First-principles data

PBEsol predicts that wurtzite AlN (space group P63mc) (remark: without LO-TO splitting) has a highest Γ-point phonon frequency of 718 1/cm. Experiment gives AlN (F-43m) a highest zone-centre phonon of 646 cm⁻¹ (film, infrared spectroscopic ellipsometry).